hemimorphite (Zn₄Si₂O₇(OH)₂·H₂O) by B3LYP → bulk modulus B_0 83 GPa; vs expt.: bulk modulus 74 GPa (hemimorphite, single crystal, 298 K, adiabatic, Voigt-Reuss-Hill average from single-crystal moduli, Brillouin spectroscopy)
szomolnokite (FeSO4·H2O) [C2/c] by revPBE+D3 (remark: D3 may have made this false) → enthalpy of formation -1.15 eV atom⁻¹; vs expt.: formation enthalpy -1243 kJ/mol for FeH2SO5 (298.15 K, compiled experimental value)
Th3P4-type Nd₃Te₄ by optB88-vdW (remark: 4f moments left out) → net magnetic moment μ 0.00 μ_B/atom
gamma-CuBr [F-43m] by SCAN → modulus of elasticity in shear (isotropic) 12.3 GPa, Young's modulus of a randomly oriented polycrystal 34.1 GPa, ν_iso 0.387, C11 58.9 GPa, C12 45.9 GPa, C13 45.9 GPa; vs expt.: C11 43.5 GPa, C12 34.9 GPa
rhombohedral perovskite PrAlO₃ by PBE0 → electronic dielectric constant 4.09
cubic CeRh₃ [Pm3̄m, #221] by LAK → enthalpy of formation -0.62 eV atom⁻¹
orthorhombic EuMnO₃ by revPBE → enthalpy of formation -2.23 eV atom⁻¹
tetragonal BaMn₂Sb₂ [I4/mmm, #139] by revTPSS → m_spin(Mn) 3.82 μB; vs expt.: ordered moment 3.83 μB (tetragonal ThCr2Si2-type, single crystal, for Mn, 6 K, single-crystal neutron diffraction)